When high quartz (silica) is calculated with MACE-MPA-0 (machine-learned potential) (remark: without LO-TO splitting), the top zone-centre optical mode is 1162 cm⁻¹. In the lab, SiO2 (P42/mnm) shows a highest zone-centre phonon of 966.2 cm⁻¹ (Raman).
We ran PET-OMat-S+D3(BJ) (machine-learned potential) on BeZnSe<sub>2</sub> (space group P3m1) (remark: without LO-TO splitting) and found that its top zone-centre optical mode is 518 cm⁻¹.
We ran DFT (PBEsol) on InLiO (space group P4/mmm) (remark: without LO-TO splitting) and found that its top zone-centre optical mode is 368 cm⁻¹.
We ran MACE-MPA-0 (machine-learned potential) on Mo2Ti2CN (space group Pm) (remark: without LO-TO splitting) and found that its top zone-centre optical mode is 560 cm⁻¹.
When Ca4AlGa3Si4H4 (space group P3m1) is calculated with DFT (PBEsol) (remark: without LO-TO splitting), the top zone-centre optical mode is 1224 cm⁻¹.
When fluorite-type nickel disilicide (-0.8% uniaxial strain along [001]) is calculated with DFT (LDA) (remark: without LO-TO splitting), the top zone-centre optical mode is 343 cm⁻¹.
We ran PET-OMAD-S (machine-learned potential) on Nb3V3GaGe (space group R3) (remark: without LO-TO splitting) and found that its top zone-centre optical mode is 233 cm⁻¹.
We ran CHGNet 0.3.0 (machine-learned potential) on SbTaO<sub>4</sub> (space group Cmmm) (remark: without LO-TO splitting) and found that its top zone-centre optical mode is 761 cm⁻¹.
We ran MACE-MPA-0 (machine-learned potential) on CaF2 (space group Fm-3m) (+0.5% uniaxial strain along [001]) (remark: without LO-TO splitting) and found that its top zone-centre optical mode is 289 cm⁻¹. Experiment gives unstrained CaF2 (fluorite, Fm-3m) a highest zone-centre phonon of 320 cm⁻¹ (Raman spectroscopy).
We ran PET-OMat-S (machine-learned potential) on TaMo<sub>3</sub>N<sub>2</sub> (space group C2/m) (remark: without LO-TO splitting) and found that its top zone-centre optical mode is 639 cm⁻¹.
We ran PET-MAD-S 1.6 (machine-learned potential) on cesium aluminum hydride (CsAlH<sub>4</sub>) (space group Cmc2<sub>1</sub>) (remark: without LO-TO splitting) and found that its top zone-centre optical mode is 1853 cm⁻¹.
We ran MACE-MPA-0 (machine-learned potential) on In<sub>2</sub>GaAlSe<sub>6</sub> (space group R3) (remark: without LO-TO splitting) and found that its top zone-centre optical mode is 233 cm⁻¹.